Calculated properties

SnGe (space group P63mc), (10-10) surface, 3.7 Å film, hydrogen-capped by DFT-LDA -> film thickness t between the outermost non-hydrogen atom centers 1.194 angstrom, d_min (non-H atoms only) 2.584 angstrom
ZnSiN2 (space group R-3m), neutral antisite Si on the Zn sublattice, 28-atom cell by GLLB-SC -> theoretical widest gap in the density of states around EF 2.009 eV, theoretical ε(lowest unoccupied) − ε(highest occupied) 1.397 eV
Sn2SSe (space group Amm2), sheet, 4 layers by HSE06@PBE (remark: doubtful) -> theoretical Eg^dir 0.888 eV
NbTaAs2 (space group Imm2) by PET-MAD-S 1.6 (machine-learned potential) -> Hill shear modulus 91.28 GPa, VRH-averaged elastic modulus E 228.9 GPa, Poisson's ratio from the Hill-averaged bulk and shear moduli 0.254, longitudinal sound velocity vl (polycrystalline) 5.243 km/s, aggregate shear-wave velocity VS 3.011 km/s, Debye temperature from elastic wave velocities 383.7 K
Lu2YF9 (space group P-3m1), neutral H interstitial defect, 36-atom cell by DFT (PBEsol) -> maximum atomic displacement in the host lattice 1.081 angstrom
GeC3 (space group P-4m2) by PET-OMat-S (machine-learned potential) -> Hill shear modulus 207.1 GPa, VRH-averaged elastic modulus E 485.9 GPa, Poisson's ratio from the Hill-averaged bulk and shear moduli 0.173, longitudinal sound velocity vl (polycrystalline) 10.06 km/s, aggregate shear-wave velocity VS 6.329 km/s, Debye temperature from elastic wave velocities 1008 K
Ga4TeSeS2 (space group Cm) by rev-vdW-DF2 -> average electron effective mass 0.16 mₑ
MnCaSi (space group P4/nmm) by rVV10 -> DOS within ~0.4 eV of EF 0.740 states/eV per atom, DOS spin polarization near EF -10.31 %, maximum atom-resolved spin moment 1.851 μB [lab value: ordered moment = 3.3 μB (for Mn, roughly, by neutron diffraction)]
beta-Si3N4, neutral N monovacancy (site 2 of 2), 28-atom cell, Si-rich by RPBE (remark: doubtful: it includes the strain energy of another functional's geometry) -> energy of formation 3.29 eV
SnTi2 (11-20) surface (space group P63/mmc), 9.4 Å film by DFT (PBEsol) -> mean nearest-neighbour (NN) spacing 2.757 angstrom, slab thickness d between the centres of the outermost atoms 7.721 angstrom, shortest interatomic distance 2.723 angstrom
SmSI-type HfNCl, neutral Hf interstitial, under +1.6% of biaxial strain in the (0001) plane (on the ordered crystal's own axes), 24-atom cell by PBE+D3(BJ) -> maximum atomic displacement in the host lattice 0.167 angstrom
SnSiC2 (space group P3m1), Pb substituting for Sn (site 2 of 3), 1 in 12 by HSE06@PBE -> theoretical widest gap in the density of states around EF 1.726 eV, theoretical ε(lowest unoccupied) − ε(highest occupied) 1.726 eV
W3S4Se2 (space group Cm), neutral W monovacancy (next to 5 S and 1 Se), 27-atom cell, from the pure elements by r2SCAN meta-GGA (remark: doubtful: it includes the strain energy of another functional's geometry) -> energy of formation 6.39 eV
PtNiCuAl3 (space group R3m) by r2SCAN meta-GGA -> DOS within ~0.4 eV of EF 0.478 states/eV per atom
ZrSeTe (space group P3m1), sheet, 1 layer by optB86b-vdW (remark: doubtful: it includes the strain energy of another functional's geometry) -> heat of formation -1.03 eV/atom
ScInN2 (space group C2/m), (010) surface, 6.5 Å film by vdW-DF-cx -> ionization potential 4.20 eV